According to r2SCAN meta-GGA, TiV3O8 (space group P2/m) (-0.5% biaxial strain in the (001) plane) has a longest center-to-vertex distance in the O coordination polyhedron of 2.005 Å and an out-of-plane strain ε_⊥ for the (001) orientation of 0.598 %.

At the PET-OMAD-S (machine-learned potential) level, hexagonal B₂Co₃Zr (space group P6/mmm) shows a volume per atom of 10 A^3/atom. When it is measured, the volume is 10.39 Å³/atom (diffraction).

At the GLLB-SC level, tetragonal ordered Sn₀.₁Si₀.₄Ge₀.₅ (space group I4̄) (+1.6% uniaxial strain along [001]) shows a conduction-band effective mass of 0.27 m₀.

At the Stillinger-Weber (force field) level, tetragonal ordered Cd₀.₅Zn₀.₅Se (space group P4̄m2) shows an energy difference ΔE with respect to the R3m phase of -5.67 meV atom⁻¹.

According to SCAN, tetragonal BiKNb₂O₆ (space group P4/mmm) has a computed energy band gap of 0.0 eV.

At the GGA-PBE level, monoclinic AlO₃Sc (space group C2/m) (-3% uniaxial strain along [010]) shows a volume per atom of 10 A^3/atom. Experiment gives unstrained AlO3Sc (Pnma) a volume of 9.30 Å³/atom (293 K, diffraction).

At the PW91 level, cubic AlCo₄Ta (space group F4̄3m) shows a DOS within ~0.2 eV of E_F of 1.214 states/eV per atom.

According to CHGNet 0.3.0 (machine-learned potential), chalcopyrite As₂GeZn has a volume per atom of 24 A^3/atom. When it is measured, the volume is 22.40 Å³/atom (diffraction).

At the HSE06@PBE level, a sheet of Zr2S3Se shows a computed energy band gap of 1.8 eV.

According to LDA+SOC, trigonal Au₃RbSe₂ (space group P3̄m1) (+1.2% biaxial strain in the (0001) plane) has a directionally averaged hole effective mass (harmonic mean) of 0.388 m₀.

According to revPBE, a 2D sheet of SSe₅Sn₃ (+2% biaxial strain in its plane) (remark: doubtful) has an E_vac − E_CBM of 5.3 eV.

At the GGA-PBEsol level, trigonal ordered Ga₀.₇₅Al₀.₂₅N (space group P3m1) (+1.2% shear strain between [0001] and [1-100]) shows an average nearest-neighbor distance ⟨d_NN⟩ of 1.925 Å, a shortest bond length from Al to its first coordination sphere of 1.895 Å and a longest center-to-vertex distance in the Al coordination polyhedron of 1.921 Å.